Computed values

Crystal & Space group & Case & observed & Theory & Remark & Result \\
\hline
Mg2PtO4 & Imma & - & - & GW (G0W0 from r2SCAN) & - & calculated band gap 3.5 eV \\
trigonal Mg2SbI & P-3m1, No. 164 & - & - & HSE06 & - & calculated band gap 1.7 eV \\
hexagonal ThCd2 & P6/mmm, No. 191 & - & - & isotropic Eliashberg theory in PBEsol & - & superconducting temperature by isotropic Eliashberg theory 1.2 K \\
hexagonal NaNbS2 & P63/mmc, No. 194 & - & - & r2SCAN+rVV10 & - & hole mass in the heaviest direction 0.76 mₑ; holes' distance to the next band at their edge 0.92 eV; electrons' least distance to the next band, among the states near their edge 0.58 eV; holes' least distance to the next band, among the states near their edge 0.62 eV; distance from the electrons' edge to the other spin's 0.00 eV; distance from the holes' edge to the other spin's 0.00 eV \\
cubic ThMnRh2 & Fm-3m, No. 225 & - & - & r2SCAN & - & volume 19 Å³ per atom \\
tetragonal LaRu4Ir4Ga8 & I4/mmm, No. 139 & - & - & r2SCAN & - & volume 15 Å³ per atom \\
PtSiSb & P21/c & temperature: 300 & - & Boltzmann equation in PET-MAD, on a structure that the potential relaxed and DFT didn't & - & share of the lattice thermal conductivity that is tunnelling between modes at 300 K by the Boltzmann equation in a learned potential 0.0 %; share of the heat-carrying phonons' scattering that is by four-phonon collisions at 300 K by the Boltzmann equation in a learned potential 4 %; free path beyond which half of the heat is carried at 300 K by the Boltzmann equation in a learned potential 86.2 nm \\
monoclinic ZnFe7O8 & P2/c, No. 13 & - & - & r2SCAN+U & - & density 5.94 g/cm³; energy above competing phases 32 meV/atom \\
hexagonal LiPd & P-6m2, No. 187 & - & - & PBEsol & - & phonon-limited resistivity at 300 K along the best direction 2.73 μΩ cm; ratio of the highest to the lowest resistivity by direction 3.52; resistivity at 300 K of a square wire 8 nm wide 7.8 μΩ cm \\
rhombohedral RbGeBr3 (rubidium germanium tribromide) & R3c, No. 161 & - & - & HSE06 & - & calculated least direct gap 2.19 eV \\
rhombohedral Ta3Sb2 & R-3m, No. 166 & - & - & r2SCAN & - & net moment 0.0 μB per atom \\
monoclinic CdBe(SCN)4 & C2, No. 5 & - & - & r2SCAN & - & energy of formation 0.0 eV per atom \\
monoclinic RbTl2(IO3)2I & Cm, No. 8 & - & - & HSE06 & - & calculated band gap 3.0 eV \\
tetragonal Sc2Ni2B3C2 & I4/mmm, No. 139 & - & - & r2SCAN & - & lowest optical vibration 145 cm⁻¹; highest vibration at Γ, without the longitudinal shift 1589 cm⁻¹; root-mean-square frequency of the vibrations 546 cm⁻¹ \\
orthorhombic SnAs2S & Pmn21, No. 31 & - & - & DD-RSH-CAM with spin-orbit coupling & - & calculated band gap 0.8 eV \\
tetragonal CsAuBr3 perovskite & I4/mmm & - & - & an independent-particle absorption spectrum (r2SCAN+rVV10, shifted to HSE06's gap) & on HSE06's gap & birefringence at 589 nm 1.205; refractive index at 589 nm 1.17 \\
K2SiAs2 & Ibam & - & - & r2SCAN & - & volume 30 Å³ per atom \\
orthorhombic HfNI (hafnium nitride iodide) & Pmmn, No. 59 & - & - & rev-vdW-DF2 & - & calculated band gap of a free layer 1.70 eV \\
hexagonal AcS3 & P63/m, No. 176 & no spin & - & r2SCAN & - & energy of formation -1.2 eV per atom \\
monoclinic CaMgPt2O6 & C2/m, No. 12 & temperature: 300 & - & Boltzmann equation in PET-MAD, on a structure that the potential relaxed and DFT didn't & - & mean lattice thermal conductivity at 300 K by the Boltzmann equation in a learned potential 13.86 W/(m K); lattice thermal conductivity in its best direction at 300 K by the Boltzmann equation in a learned potential 18.85 W/(m K); lattice thermal conductivity in its worst direction at 300 K by the Boltzmann equation in a learned potential 4.30 W/(m K); ratio of the best direction's lattice thermal conductivity to the worst's at 300 K by the Boltzmann equation in a learned potential 4.39; mean lattice thermal conductivity with one isotope of each element at 300 K by the Boltzmann equation in a learned potential 14.02 W/(m K); mean width of the phonons, as a share of their frequency, at 300 K by the Boltzmann equation in a learned potential 1.1 % \\
orthorhombic LiTiAs & Pnma, No. 62 & - & - & r2SCAN & - & energy of formation -0.8 eV per atom \\
Ce3BC3 & P4/mmm & - & - & r2SCAN & - & net moment 0.0 μB per atom \\
tetragonal Lu2BC2 & I4/mmm, No. 139 & - & - & PBE & - & net moment 0.0 μB per atom \\
triclinic Sr3CaSi2S8 & P1, No. 1 & - & - & r2SCAN & - & net moment 0.0 μB per atom \\
monoclinic TaS3 (tantalum trisulphide) & P21/m, No. 11 & - & TaS3 (C2/m): volume 19.46 Å³/atom (293 K, diffraction) & r2SCAN+rVV10 & - & volume 18 Å³ per atom \\
delta-zinc(II) chloride & - & - & - & r2SCAN+rVV10 & - & lowest optical vibration at Γ 49 cm⁻¹; highest vibration at Γ, with the longitudinal shift 329 cm⁻¹; mean frequency of the polar vibrations 121 cm⁻¹ \\
LaSb3 & Pm-3m & - & - & PBE & - & volume 28 Å³ per atom \\
Th3PtCd5 & P-6 & - & - & r2SCAN & - & density 10.79 g/cm³; energy above competing phases 5 meV/atom; cohesive energy 3.66 eV/atom; states at Fermi level 0.47 per eV per atom \\
orthorhombic Ca2PbSnSe4 & Cmmm, No. 65 & - & - & HSE06 & - & calculated band gap 0.4 eV \\
trigonal Sc2C (discandium carbide) & P-3m1, No. 164 & - & - & r2SCAN & - & volume 18 Å³ per atom \\
rhombohedral Bi2Se3 & R-3m & - & band gap 0.3 eV (quintuple-layer structure, ARPES) & HSE06 & - & calculated least direct gap 0.88 eV \\
tetragonal ReAlGe & P4/nmm, No. 129 & - & - & r2SCAN & - & energy of formation -0.2 eV per atom \\